Calculated properties

triclinic Sc$_{2}$GeTe$_{4}$ [P$\bar{1}$] by HSE03+SOC -> computed minimum direct band gap 0.948 eV
tetragonal La$_{3}$RhSe$_{2}$ (lanthanum rhodium selenide) [I4/mmm] by BEEF-vdW -> DOS near E$_{F}$ (about ±0.2 eV) 0.845 states/eV per atom
Al2TaNbO8 [Cm], neutral Al vacancy (site 1 of 2), 36-atom cell by DFT-r2SCAN -> computed widest band gap in the vicinity of the Fermi level 3.125 eV, computed energy gap between occupied and unoccupied states 0.576 eV
antifluorite SnCa$_{2}$ by DFT-PBEsol -> formation energy -0.65 eV atom⁻¹
SrLa$_{4}$Pt$_{4}$ intermetallic, slab model of the (100) surface, thickness ≈ 10 Å, indices referred to the ordered cell by DFT-r2SCAN -> computed electronic band gap 0.00 eV
tetragonal Sc$_{3}$RhNi$_{2}$ intermetallic [P4/mmm], (110) face, 8.9 Å slab by BEEF-vdW -> computed electronic band gap 0.00 eV
cubic NbVW$_{2}$ intermetallic [F$\bar{4}$3m], neutral vanadium vacancy defect (Va$_{V}$), 32-site supercell by DFT-PBEsol -> DOS near E$_{F}$ (about ±0.4 eV) 0.798 states/eV per atom
tetragonal NiAu$_{2}$In intermetallic [P4/mmm], neutral In-on-Ni antisite (In$_{Ni}$), 32-site supercell by DFT-r2SCAN -> average nearest-neighbor outward relaxation at the defect site 0.082 Å, greatest distance moved by any host atom 0.180 Å
trigonal Sc$_{6}$PdSi$_{2}$ (scandium palladium silicide) [P31m], neutral Si vacancy defect (Vac$_{Si}$), 27-site supercell by DFT (LDA) -> DOS near E$_{F}$ (about ±0.4 eV) 1.360 states/eV per atom
trigonal Y$_{3}$AuAl$_{3}$Si$_{2}$ (yttrium gold aluminum silicide) [P31m], neutral native Si interstitial (Si$_{i}$), relative to the pure elements, supercell of 27 atoms by DFT-r2SCAN -> energy of formation 3.13 eV
tetragonal MgZrO$_{3}$ (magnesium zirconium oxide) [I4/mcm] by rigid-ion Morse (force field) -> atomic volume 12.9 Å^3/atom
eulytine (Bi$_{4}$Si$_{3}$O$_{12}$), Mg substitutional on Si (Mg$_{Si}$), 1 of 6 replaced by DFT-HSE06 -> computed widest band gap in the vicinity of the Fermi level 4.363 eV, computed energy gap between occupied and unoccupied states 0.337 eV, total spin moment per cell 2 μ_B, largest local spin magnetic moment μ$_{spin}$ 0.151 μ_B [expt.: undoped Bi4Si3O12 (I-43d): optical gap = 4.35 eV (single crystal, transmission cut-off wavelength)]
awaruite (FeNi$_{3}$), Pd substitutional on Fe (Pd$_{Fe}$), 1 of 8 replaced by DFT-r2SCAN -> energy of substitution 0.82 eV
Zr4NbGa3 [I4/mcm], Ta substituting for Zr, 12.5% Ta by DFT-HSE06 -> DOS near E$_{F}$ (about ±0.4 eV) 0.679 states/eV per atom
tetragonal Sr$_{5}$Ga$_{2}$Bi intermetallic [I4/mcm] by DFT-PBEsol -> formation energy -0.53 eV atom⁻¹
WCoNi2Si5 [P3m1] by DFT-PBEsol -> lowest ω$_{opt}$(Γ) (< 0 if imaginary) 94.24 1/cm